DFT results

orthorhombic Sn2(PO4)Cl (space group Ama2) | r2SCAN+rVV10 | volume per atom: 17.3 Å^3/atom [observed: volume = 17.37 Å³/atom (diffraction)]
orthorhombic TiNbCo (space group Fmmm) | DFT (PBE) | magnetization M: 0.00 μ_B/atom
hexagonal GdRh3 (space group P63/mmc) | DFT (r2SCAN) (remark: the magnetic order is undecided) | maximum local magnetic moment: 7.07 Bohr magnetons | μ_0M_s: 1.18 T | abs((N_↑ − N_↓)/(N_↑ + N_↓)) at EF: 3 %
hexagonal Mn7Pd6Ge5 (space group P-62m) | DFT (r2SCAN) | maximum local magnetic moment: 4.10 Bohr magnetons | μ_0M_s: 0.74 T | abs((N_↑ − N_↓)/(N_↑ + N_↓)) at EF: 12 % | energy change from FM to the most stable non-FM ordering: -8 meV per magnetic atom
monoclinic CsBi2CuS4 (space group C2/m) | r2SCAN+rVV10 | magnetization M: 0.00 μ_B/atom
orthorhombic K2SiAs2 (space group Ibam) | hybrid DFT (HSE06) | volume per atom: 29.9 Å^3/atom
trigonal RuTcCl6 (space group P-31m) | r2SCAN+rVV10 | volume per atom: 23.2 Å^3/atom
monoclinic TlAuI3 (space group C2/m) | r2SCAN+rVV10 | formation enthalpy: -0.33 eV/atom
orthorhombic PrCoAl4 (space group Pmma) | DFT (PBE) (remark: 4f moments left out) | magnetization M: 0.00 μ_B/atom
UHfTc2 (space group Fm-3m) | DFT (PBE) | calculated density: 13.85 g/cm3 | formation energy with respect to competing phases: 87 meV per atom | cohesive energy of the solid: 6.80 eV/atom | total density of states (TDOS) at EF: 2.36 per eV per atom
cubic MnPdF6 (space group Fm-3m) | hybrid DFT (HSE06) | magnetization M: 0.62 μ_B/atom
GdCdAlTiO6 (space group P-1) | r2SCAN+U | volume per atom: 10.7 Å^3/atom
LiCr2O4 (space group P4122), transition: Curie | r2SCAN+U fit to orders | MFA Curie temperature from a fit to different magnetic orderings: 104 K | Curie–Weiss temperature ΘCW from exchange parameters fitted to magnetic orderings: 83 K | magnon bandwidth from energy mapping: 49 meV | spin-wave stiffness D from energy mapping: 38 meV Å²
hexagonal CsMg2Cl5 (space group P-62m) | r2SCAN+U+rVV10 | formation enthalpy: -2.12 eV/atom
triclinic Cs2NiTcO6 (space group P-1) | r2SCAN+U | formation enthalpy: -1.64 eV/atom
orthorhombic Cs2NbPb2Sn3 (space group Cmcm) | PBEsol, Reuss's bound at 300 K | PBEsol Reuss bulk modulus KR at 300 K: 9.0 GPa
rhombohedral Cs3MoO3 (space group R-3), compare: mixture | PBEsol against the same mixture | PBEsol energy relative to the mixture of competing phases: 41 meV per atom
C15 CaPd2 | DFT (r2SCAN) | compression modulus: 105 GPa
hexagonal BaAgBS3 (space group P-6) | DFT (r2SCAN) | magnetization M: 0.00 μ_B/atom
HgTa3Te6 (space group P-3m1) | r2SCAN+rVV10 | volume per atom: 27.8 Å^3/atom
orthorhombic CaNiRu2B2 (space group Cmmm) | DFT (r2SCAN) | calculated density: 7.21 g/cm3 | cohesive energy of the solid: 5.66 eV/atom | total density of states (TDOS) at EF: 0.489 per eV per atom
monoclinic WMoO6 (space group Pc) | GW (G₀W₀@r2SCAN) | calculated bandgap: 3.43 eV
tetragonal PbBi2O4 (space group I4/mmm) | r2SCAN+rVV10 | calculated bandgap: 0.31 eV
hexagonal SrAu5 (space group P6/mmm) | DFT (r2SCAN) | volume per atom: 21.3 Å^3/atom [observed: volume = 21.10 Å³/atom (diffraction)]
hcp TcH | DFT (r2SCAN) | formation enthalpy: -0.08 eV/atom
NiVO3 (space group P-1) | DFT (r2SCAN) | calculated density: 5.40 g/cm3
Eu2As2O7 (space group C2/m) | DFT (r2SCAN) (remark: the magnetic order is undecided) | maximum local magnetic moment: 6.64 Bohr magnetons | μ_0M_s: 0.92 T | abs((N_↑ − N_↓)/(N_↑ + N_↓)) at EF: 88 % | energy change from FM to the most stable non-FM ordering: 1 meV per magnetic atom
rhombohedral KPd3Br7 (space group R3) | r2SCAN+rVV10 | calculated density: 5.09 g/cm3 | formation energy with respect to competing phases: 49 meV per atom | cohesive energy of the solid: 2.88 eV/atom
trigonal Sn2C8(P2O7) (space group P-3) | r2SCAN+rVV10 | volume per atom: 15.3 Å^3/atom
monoclinic NaAgMoO4 (space group C2/m) | DFT (r2SCAN) | magnetization M: 0.00 μ_B/atom
trigonal Li3Zn2ScS5 (space group P3m1) | DFT (r2SCAN) | calculated density: 3.05 g/cm3 | cohesive energy of the solid: 3.84 eV/atom
tetragonal Ce2CdN2Te2 (space group P42/nmc) | hybrid DFT (HSE06) | calculated bandgap: 1.36 eV